With r2SCAN with independent particles and HSE06's gap, we obtain for smirnite (Bi<sub>2</sub>O<sub>2</sub>(TeO<sub>3</sub>)) (gap: HSE06, wavelength: 633, thickness: 500) a difference in optical absorption threshold between polarizations of 0.64 eV, an absorption coefficient at 633 nm of 0.00 per μm, a theoretical maximum solar cell efficiency for a film 500 nm thick of 0.4 %, an ε<sub>∞</sub> (IPA) of 4.78 and an Abbe value of 20.2.
With r2SCAN with independent particles and G0W0's gap, we obtain for ordered Ge<sub>0.25</sub>Si<sub>0.75</sub> [P-4m2, no. 115] a difference in optical absorption threshold between polarizations of 0.15 eV, an ε<sub>∞</sub> (IPA) of 11.24, a theoretical maximum solar cell efficiency for a film 500 nm thick of 7.3 % and an absorption coefficient at 589 nm of 0.36 per μm.
Calculations on Al2SbP [I-42d] (gap: own, wavelength: 589, thickness: 500) with r2SCAN with independent particles and r2SCANh's gap yield a difference in optical absorption threshold between polarizations of 0.03 eV, an absorption coefficient at 589 nm of 0.00 per μm, a theoretical maximum solar cell efficiency for a film 500 nm thick of 3.5 % and an ε<sub>∞</sub> (IPA) of 8.60.
With r2SCAN+rVV10 with independent particles and HSE06's gap, we obtain for stannite Cu<sub>2</sub>ZnSiTe<sub>4</sub> a difference in optical absorption threshold between polarizations of 0.08 eV, an ε<sub>∞</sub> (IPA) of 9.97, a theoretical maximum solar cell efficiency for a film 500 nm thick of 26.5 % and an absorption coefficient at 589 nm of 17.46 per μm.
With r2SCAN with independent particles and HSE06's gap, we obtain for chalcopyrite cadmium germanium phosphide [I-42d, no. 122] a difference in optical absorption threshold between polarizations of 0.22 eV and an ε<sub>∞</sub> (IPA) of 10.05. Measurements on CdGeP2 (I-42d) find an electronic permittivity of 9.85 (chalcopyrite).
Calculations on MgV4O10 [P-1] with r2SCAN+U with independent particles and r2SCAN+U's gap yield a difference in optical absorption threshold between polarizations of 0.50 eV, an ε<sub>∞</sub> (IPA) of 5.71, an absorption coefficient at 589 nm of 3.18 per μm and a theoretical maximum solar cell efficiency for a film 30 nm thick of 4.58 %.
With r2SCAN+rVV10 with independent particles and HSE06's gap, we obtain for HgCdBe<sub>2</sub>S<sub>4</sub> (mercury cadmium beryllium sulfide) [I-42m, no. 121] a difference in optical absorption threshold between polarizations of 0.65 eV, an ε<sub>∞</sub> (IPA) of 5.83, a theoretical maximum solar cell efficiency for a film 500 nm thick of 8.5 % and an absorption coefficient at 589 nm of 0.00 per μm.
Calculations on chalcopyrite MgSnSb<sub>2</sub> (gap: HSE06, wavelength: 589, thickness: 500) with r2SCAN+rVV10 with independent particles and HSE06's gap yield a difference in optical absorption threshold between polarizations of 0.08 eV, an absorption coefficient at 589 nm of 41.41 per μm, a theoretical maximum solar cell efficiency for a film 500 nm thick of 28.4 % and an ε<sub>∞</sub> (IPA) of 11.70.
Calculations on LiMnTiO<sub>4</sub> (lithium manganese titanium oxide) [C2/c, no. 15] with r2SCAN+U with independent particles and r2SCAN+U's gap yield a difference in optical absorption threshold between polarizations of 0.14 eV, an ε<sub>∞</sub> (IPA) of 5.14, an absorption coefficient at 589 nm of 2.03 per μm and a theoretical maximum solar cell efficiency for a film 50 nm thick of 7.0 %.
With r2SCAN+rVV10 with independent particles and HSE06's gap, we obtain for MgHg<sub>2</sub>Cd<sub>2</sub>Te<sub>5</sub> (magnesium mercury cadmium telluride) [R3m, no. 160] (gap: HSE06, wavelength: 589, thickness: 30) a difference in optical absorption threshold between polarizations of 0.22 eV, an absorption coefficient at 589 nm of 9.40 per μm, a theoretical maximum solar cell efficiency for a film 30 nm thick of 8.1 % and an ε<sub>∞</sub> (IPA) of 8.65.
With r2SCAN with independent particles and HSE06's gap, we obtain for Hf2ZrN4 [Cmcm] a difference in optical absorption threshold between polarizations of 0.54 eV, an ε<sub>∞</sub> (IPA) of 9.64, a theoretical maximum solar cell efficiency for a film 500 nm thick of 12.9 % and an absorption coefficient at 589 nm of 19.43 per μm.
With r2SCAN with independent particles and HSE06's gap, we obtain for BaNd2S4 [Pnma] a difference in optical absorption threshold between polarizations of 0.22 eV, an ε<sub>∞</sub> (IPA) of 5.74, a theoretical maximum solar cell efficiency for a film 500 nm thick of 3.9 % and an absorption coefficient at 589 nm of 0.00 per μm.
With r2SCAN+rVV10 with independent particles and HSE06's gap, we obtain for chalcopyrite magnesium silicon phosphide [I-42d, no. 122] a difference in optical absorption threshold between polarizations of 0.31 eV, an ε<sub>∞</sub> (IPA) of 7.69, a theoretical maximum solar cell efficiency for a film 500 nm thick of 4.5 % and an absorption coefficient at 589 nm of 0.00 per μm. Experimentally, it has an electronic permittivity of 7.622 (single crystal, along c, ellipsometry).
Calculations on clinokurchatovite CaMgB<sub>2</sub>O<sub>5</sub> (gap: HSE06, wavelength: 589, thickness: 500) with r2SCAN with independent particles and HSE06's gap yield a difference in optical absorption threshold between polarizations of 0.37 eV, an absorption coefficient at 589 nm of 0.00 per μm, a theoretical maximum solar cell efficiency for a film 500 nm thick of 0.0 %, an ε<sub>∞</sub> (IPA) of 2.73 and an Abbe value of 73.2.
Calculations on In2SeS [P3m1] with r2SCAN with independent particles and HSE06's gap yield a difference in optical absorption threshold between polarizations of 0.14 eV, an ε<sub>∞</sub> (IPA) of 7.02, a theoretical maximum solar cell efficiency for a film 500 nm thick of 8.8 % and an absorption coefficient at 589 nm of 1.52 per μm.
With r2SCAN+U with independent particles and r2SCAN+U's gap, we obtain for calcite-type iron borate (gap: own, wavelength: 1150, thickness: 200) a difference in optical absorption threshold between polarizations of 0.05 eV, an absorption coefficient at 1150 nm of 0.00 per μm, a theoretical maximum solar cell efficiency for a film 200 nm thick of 7.7 % and an ε<sub>∞</sub> (IPA) of 4.67.
Calculations on InSe<sub>3</sub> (indium selenide) [P1, no. 1] with r2SCAN with independent particles and HSE06's gap yield a difference in optical absorption threshold between polarizations of 0.55 eV, an ε<sub>∞</sub> (IPA) of 8.43, a theoretical maximum solar cell efficiency for a film 500 nm thick of 23.7 % and an absorption coefficient at 589 nm of 4.47 per μm.
Calculations on LuMoO4 [P-1] with r2SCAN with independent particles and HSE06's gap yield a difference in optical absorption threshold between polarizations of 1.34 eV, an ε<sub>∞</sub> (IPA) of 5.70, a theoretical maximum solar cell efficiency for a film 500 nm thick of 18.2 % and an absorption coefficient at 589 nm of 3.31 per μm.
Calculations on LuZn<sub>3</sub>As<sub>3</sub> (lutetium zinc arsenide) [P6<sub>3</sub>/mmc, no. 194] (gap: HSE06, wavelength: 589, thickness: 500) with r2SCAN with independent particles and HSE06's gap yield a difference in optical absorption threshold between polarizations of 0.06 eV, an absorption coefficient at 589 nm of 6.21 per μm, a theoretical maximum solar cell efficiency for a film 500 nm thick of 9.5 % and an ε<sub>∞</sub> (IPA) of 12.16.
Calculations on MgIn2Te4 [I-4] with r2SCAN+rVV10 with independent particles and HSE06's gap yield a difference in optical absorption threshold between polarizations of 0.05 eV, an ε<sub>∞</sub> (IPA) of 7.64, a theoretical maximum solar cell efficiency for a film 500 nm thick of 20.8 % and an absorption coefficient at 589 nm of 1.68 per μm.
With r2SCAN with independent particles and HSE06's gap, we obtain for MgP<sub>2</sub> (magnesium phosphide) [Pna2<sub>1</sub>, no. 33] (gap: HSE06, wavelength: 589, thickness: 500) a difference in optical absorption threshold between polarizations of 0.14 eV, an absorption coefficient at 589 nm of 0.00 per μm, a theoretical maximum solar cell efficiency for a film 500 nm thick of 13.3 % and an ε<sub>∞</sub> (IPA) of 6.80.
With r2SCAN+rVV10 with independent particles and HSE06's gap, we obtain for InSbSe [Pm] a difference in optical absorption threshold between polarizations of 0.58 eV, an ε<sub>∞</sub> (IPA) of 8.52, a theoretical maximum solar cell efficiency for a film 500 nm thick of 18.8 % and an absorption coefficient at 589 nm of 2.07 per μm.
With r2SCAN with independent particles and HSE06's gap, we obtain for tetragonal double perovskite barium holmium tantalate (gap: HSE06, wavelength: 589, thickness: 500) a difference in optical absorption threshold between polarizations of 0.02 eV, an absorption coefficient at 589 nm of 0.00 per μm, a theoretical maximum solar cell efficiency for a film 500 nm thick of 0.0 %, an ε<sub>∞</sub> (IPA) of 4.05 and an Abbe value of 37.0.
Calculations on GeTe<sub>3</sub> [P2<sub>1</sub>/c, no. 14] (gap: own, wavelength: 589, thickness: 500) with r2SCAN with independent particles and HSEsol's gap yield a difference in optical absorption threshold between polarizations of 0.22 eV, an absorption coefficient at 589 nm of 40.56 per μm, a theoretical maximum solar cell efficiency for a film 500 nm thick of 18.5 % and an ε<sub>∞</sub> (IPA) of 14.37.
Calculations on ZnAlAsS [R3m, no. 160] (gap: HSE06, wavelength: 589, thickness: 500) with r2SCAN+rVV10 with independent particles and HSE06's gap yield a difference in optical absorption threshold between polarizations of 0.51 eV, an absorption coefficient at 589 nm of 0.00 per μm, a theoretical maximum solar cell efficiency for a film 500 nm thick of 7.9 % and an ε<sub>∞</sub> (IPA) of 6.55.
With r2SCAN+U with independent particles and r2SCAN+U's gap, we obtain for Y<sub>2</sub>FeCrO<sub>6</sub> (yttrium iron chromium oxide) [P2<sub>1</sub>/c, no. 14] (gap: own, wavelength: 589, thickness: 500) a difference in optical absorption threshold between polarizations of 0.13 eV, an absorption coefficient at 589 nm of 0.77 per μm, a theoretical maximum solar cell efficiency for a film 500 nm thick of 18.8 % and an ε<sub>∞</sub> (IPA) of 5.21.
With r2SCAN+D4 with independent particles and HSE06's gap, we obtain for tetradymite-type Sb<sub>2</sub>Te<sub>2</sub>Se a difference in optical absorption threshold between polarizations of 0.06 eV, a theoretical maximum solar cell efficiency for a film 500 nm thick of 8.1 %, an ε<sub>∞</sub> (IPA) of 27.89 and an absorption coefficient at 589 nm of 72.79 per μm.
With r2SCAN+rVV10 with independent particles and HSE06's gap, we obtain for Ga<sub>2</sub>SiTe [I-42d, no. 122] a difference in optical absorption threshold between polarizations of 0.12 eV, an ε<sub>∞</sub> (IPA) of 11.44, a theoretical maximum solar cell efficiency for a film 500 nm thick of 17.2 % and an absorption coefficient at 589 nm of 2.48 per μm.
Calculations on rutile tin dioxide [P4<sub>2</sub>/mnm, no. 136] (gap: G0W0, wavelength: 589, thickness: 500) with r2SCAN with independent particles and G0W0's gap yield a difference in optical absorption threshold between polarizations of 0.65 eV, an absorption coefficient at 589 nm of 0.00 per μm, a theoretical maximum solar cell efficiency for a film 500 nm thick of 0.0 %, an ε<sub>∞</sub> (IPA) of 3.63 and an Abbe value of 38.0. Measurements on SnO2 (P42/mnm) find an electronic permittivity of 3.92 (rutile, low temperature).
With r2SCAN with independent particles and HSE06's gap, we obtain for pyrochlore La2Hf2O7 [Fd-3m] (gap: HSE06, wavelength: 589, thickness: 500) a difference in optical absorption threshold between polarizations of 0.00 eV, an absorption coefficient at 589 nm of 0.00 per μm, a theoretical maximum solar cell efficiency for a film 500 nm thick of 0.0 %, an ε<sub>∞</sub> (IPA) of 4.00 and an Abbe value of 45.5.
Calculations on barium manganate(V) [R-3m, no. 166] (gap: own, wavelength: 589, thickness: 500) with r2SCAN+U with independent particles and r2SCAN+U's gap yield a difference in optical absorption threshold between polarizations of 0.08 eV, an absorption coefficient at 589 nm of 0.00 per μm, a theoretical maximum solar cell efficiency for a film 500 nm thick of 17.4 % and an ε<sub>∞</sub> (IPA) of 4.63.
With r2SCAN with independent particles and HSE06's gap, we obtain for InAlTe<sub>3</sub> (indium aluminum telluride) [Cc, no. 9] a difference in optical absorption threshold between polarizations of 0.28 eV, an ε<sub>∞</sub> (IPA) of 7.88, a theoretical maximum solar cell efficiency for a film 500 nm thick of 20.3 % and an absorption coefficient at 589 nm of 4.63 per μm.